First-principles data

formula; space group; system; functional; remark; result; lab value
titanium tin oxide TiSnO₄; #119; (1 0 0) slab, 5.8 Å thin film; PET-MAD-S 1.6 (machine-learned potential); -; surface energy 0.90 J m⁻²; -
Zn₄SO₃; #215; -; PBEsol+D3; -; Debye temperature (elastic) 385.9 K; -
ordered Sc₀.₈Al₀.₂N; #12; -; PBEsol; doubtful: the gap is so narrow that the bands may be crossed or inverted; calculated band-gap energy 0.12 eV; -
hafnium tantalum carbide HfTaC₂; #166; W replacing Ta, doped with 25% tungsten; LDA; -; density of states within about 0.4 eV of the Fermi energy 0.292 states/eV per atom; -
NiTi2; Fm-3m; neutral Ti-on-Ni antisite, 24-atom cell; PBEsol; -; density of states within about 0.4 eV of the Fermi energy 1.561 states/eV per atom; -
tantalum niobium oxide TaNbO₅; #31; (1 0 0) slab, 5.8 Å thin film; revTPSS; -; electron affinity 3.79 eV; -
Ni₂PAsS₂; #4; -; PBE; -; density of states within about 0.4 eV of the Fermi energy 0.508 states/eV per atom; -
Si7C; P-4m2; neutral Si vacancy (site 3 of 4), 32-atom cell, C-rich; PBEsol; doubtful; formation energy E_f 2.44 eV; -
rutile SnO2; P42/mnm; (100) surface, 4.8 Å film; PBEsol; -; ionization energy 8.05 eV; SnO2 (P42/mnm): ionisation energy = 7.9 eV
Zn4SSe2Te; P3m1; neutral S interstitial, 32-atom cell; PBE; -; displacement d_max of the most displaced host atom 1.107 Å; -
cesium molybdenum iron phosphide CsMoFeP₂; #119; -; PBE; -; volume per atom 23.2 Å3/atom; -
beta-Si₃N₄(0001) surface; -; 5.8 Å thin film; PBE0@PBE; -; calculated direct gap Eg,dir 4.415 eV; bulk Si3N4 (c (cubic), Fd-3m): band gap = 4.8 eV
Hf2ZrTaSe8; P2/m; Sn substituting for Hf (site 2 of 2), 1 in 4; PET-MAD-S 1.6 (machine-learned potential); doubtful: it includes the strain energy of another functional's geometry; substitution energy 3.56 eV; -
hafnium titanium niobium nitride Hf₂Ti₂NbN₅; #160; -; r2SCAN; -; "unit cell dimension a 3.114 Å; unit-cell edge length c 37.96 Å"; -
SnSi3C4; R3m; -; PBE; -; "unit cell dimension a 3.222 Å; unit-cell edge length c 31.77 Å; calculated density 4.379 g/cm3; nearest-neighbor distance averaged over all atoms 1.913 Å; separation of the closest pair of atoms 1.850 Å"; -
cadmium tin molybdenum oxide CdSnMoO₆; #149; neutral H interstitial defect, 27-atom simulation cell; PBE; -; displacement d_max of the most displaced host atom 0.246 Å; -
zinc-blende ZnS; F-43m; Br substituting for S, 25% Br; PBE; -; "calculated maximum bandgap in the neighbourhood of the Fermi energy 0.395 eV; calculated ε(lowest unoccupied) − ε(highest occupied) 0.000 eV"; undoped ZnS (zinc blende, F-43m): band gap = 3.7 eV
yttrium nickel germanide YNi₂Ge₂; #139; -; LDA; doubtful: it includes the strain energy of another functional's geometry; heat of formation -0.72 eV atom⁻¹; -
zinc telluride ZnTe; #160; Cl replacing Te, 6.25% Cl-doped, under +2% (111) epitaxial strain; PBE; -; "unit cell dimension a 4.458 Å; unit-cell edge length c 10.50 Å; avg. dopant–NN distance (4 neighbors) 2.826 Å; per-atom volume change ΔV/V0 -0.402 %"; -
Ge₂SiC; #156; neutral C self-interstitial, supercell size: 36 atoms, reference: pure elements; LDA; doubtful: it includes the strain energy of another functional's geometry; formation energy E_f 2.25 eV; -
ordered GaAs₀.₆Sb₀.₄(1 0 0) surface; #5; 4.7 Å thin film; PBE; -; calculated band-gap energy 0.00 eV; "GaAs0.6Sb0.4 (alloy, F-43m): band gap = 0.95 eV (298 K, E0 transition; flash-evaporated films and bulk samples, optical measurement)"
wurtzite CdTe; #186; neutral vacant Cd site, 36-atom simulation cell; PBE; -; "calculated maximum bandgap in the neighbourhood of the Fermi energy 0.880 eV; calculated ε(lowest unoccupied) − ε(highest occupied) 0.000 eV"; CdTe (wurtzite, P63mc): band gap = 1.53 eV (nanostructure, micro-photoluminescence)
PdCoIr2Si8; Cmmm; Pt substituting for Ir, 1 in 4; AM05; -; density of states within about 0.4 eV of the Fermi energy 0.230 states/eV per atom; -
Si₃Ge₂Sn; #8; -; PET-OMat-S (machine-learned potential); -; volume per atom 23.8 Å3/atom; -
Mg-Pd compound MgPd; -; film with its surfaces parallel to the (110) planes, with a thickness of about 9 Å; PBE; -; WF 4.05 eV; -
Al5PAs4; I-4; -; HSE06; -; "calculated maximum bandgap in the neighbourhood of the Fermi energy 2.139 eV; calculated ε(lowest unoccupied) − ε(highest occupied) 2.139 eV"; -
2H-Si₀.₅Ge₀.₅; -; As replacing Ge, sublattice concentration 1/18; PBE; -; substitution energy 0.53 eV; -
ordered Cd₀.₅Hg₀.₅Te; #160; Sb replacing Hg, sublattice concentration 1/7; PBE; -; "unit cell dimension a 4.725 Å; unit-cell edge length c 23.22 Å; avg. dopant–NN distance (4 neighbors) 3.022 Å; per-atom volume change ΔV/V0 2.192 %"; -
ordered InSe₀.₅S₀.₅; #160; -; PBE; doubtful: it includes the strain energy of another functional's geometry; heat of formation -0.52 eV atom⁻¹; -
Cu4Zn; I4/m; (110) surface, 4.1 Å film; r2SCAN+D4; -; density of states within about 0.2 eV of the Fermi energy 0.304 states/eV per atom; -
calcium magnesium silicide CaMgSi; #62; Y replacing Ca, sublattice concentration 1/8; PBE; doubtful: it includes the strain energy of another functional's geometry; substitution energy -0.22 eV; -
chalcopyrite CuGaSe2; I-42d; neutral Cu interstitial, 32-atom cell, from the pure elements; LDA; -; formation energy E_f 2.01 eV; -